DFT results

Within r2SCAN, ThNbC2 [R-3m] is found to have a net magnetic moment of 0.00 μB per atom.

Within r2SCAN, the (1 0 2) Li₂Ta₃N₅ surface [C2/m] is found to have a surface energy of 1.25 J/m².

YSb3Te6 [P21/m] was studied in r2SCAN, where its shear modulus equals 10 GPa and its Young's modulus equals 26 GPa.

the (1̄ 2 1) ordered AgI₁.₅Cl₀.₅ surface [P1̄] was studied in r²SCAN+rVV10, where its surface energy equals 0.21 J/m².

Nb₂BS MAX phase was studied in r2SCAN, where its formation energy equals -1.02 eV per atom.

TaGe₂ [P6₂22] was studied in PBEsol, where its bulk modulus equals 166 GPa.

Rh₅AuGa₄ [P4/mmm] was studied in the RPA on a reaction (on r²SCAN's orbitals), where its energy to give off solid Ga by the RPA equals 1.46 eV per Ga atom.

Within diffusion Monte Carlo on cohesion (with LDA's fixed nodes), LiBeBO3 [P-1] is found to have a cohesive energy by diffusion Monte Carlo of 5.98 eV per atom.

the (1 1 4) Fe₅SiB₂ surface [I4/mcm] was studied in r2SCAN, where its surface energy equals 2.48 J/m².

V₃WIr₄ [Cmmm] was studied in r2SCAN, where its density equals 16.39 g/cm³, its energy above competing phases equals 40 meV/atom, its cohesive energy equals 6.80 eV/atom and its states at Fermi level equals 0.74 per eV per atom.

Ti3IrN [Cmcm] was studied in PBEsol, where its net magnetic moment equals 0.00 μB per atom.

SrAl2S4 [Cccm] was studied in r2SCAN, where its volume equals 23.7 Å³ per atom.

Within r2SCAN, Mn₃P [I4̄] is found to have a bulk modulus of 76 GPa.

TeBrCl [P21/c] was studied in r²SCAN+rVV10, where its shear modulus equals 9 GPa and its Young's modulus equals 22 GPa.

Within r2SCAN, AlOF [Pnma] is found to have a net magnetic moment of 0.00 μB per atom.

K₂PtAs₂ [Cmcm] was studied in r²SCANh, where its formation energy equals -0.65 eV per atom.

Within r2SCAN, BaSrAuN [Cmcm] is found to have a bulk modulus of 46 GPa.

The (11-22) surface of Zr5AlSn3 [P63/mcm] was studied in r2SCAN, where its work function equals 3.97 eV.

rocksalt MgTe was studied in r²SCAN+rVV10, where its formation energy equals -0.99 eV per atom. When MgTe (P63mc) is measured, the formation enthalpy is -208 kJ/mol (powder, tabulated experimental enthalpy).

Sr2CoN2 [I4/mmm] was studied in r2SCAN, where its bulk modulus equals 76 GPa.

ScFe3Co8Ga4 [R-3m] was studied in r²SCAN+DMFT at 600 K with a fixed double counting, paramagnetic, where its paramagnet's gap by DMFT equals 0.0 eV, its largest instantaneous local moment along one axis by DMFT equals 2.83 μB and its paramagnet's largest lasting local moment along one axis by DMFT equals 2.63 μB.

Within r2SCAN, O3-LiCoO₂ is found to have a formation energy of -1.75 eV per atom. Measurements on it find a formation enthalpy of -679.6 kJ/mol (powder, 300 K).

Cu₃MgFe₂O₈ [R3̄m] was studied in r2SCAN, where its density equals 5.35 g/cm³, its energy above competing phases equals 4 meV/atom, its cohesive energy equals 4.62 eV/atom and its states at Fermi level equals 0.30 per eV per atom.

The (11-20) surface of MnTi3Se6 [R-3] was studied in r2SCAN, where its surface energy equals 0.51 J/m².

Within r²SCAN+rVV10, MgZnSe2 [P-4m2] is found to have a shear modulus of 22 GPa and a Young's modulus of 58.1 GPa.

Within r2SCAN, the (1 1 0) Co₂InGe surface [Fm3̄m] is found to have a surface energy of 0.88 J/m².

the (0 1 0) La₂Rh₂Sn surface [C2/c] was studied in r2SCAN, where its surface energy equals 0.94 J/m².

Within HSE06, Cr₅O₁₂ [Pbcn] is found to have a calculated band gap of 3.27 eV.

monoclinic wolframite ScNbO₄ was studied in AFQMC on the volume (with the RPA's size correction), where its bulk modulus by AFQMC equals 150.2 GPa, its volume by AFQMC equals 11.46 Å³ per atom and its correction by AFQMC to the volume equals -1.5 %.

Within derived from r²SCAN and from the RPA on formation and cohesion (on r²SCAN's orbitals), RuO2 [P42/mnm] is found to have a disagreement between the RPA's formation energy and the functional's of 0.183 eV per atom.

Within HSE06, TiSnF₆ [Fm3̄m] is found to have a calculated band gap of 3.92 eV.

Fe₅Ni₄ [I4/mmm] was studied in r2SCAN, where its net magnetic moment equals 1.89 μB per atom.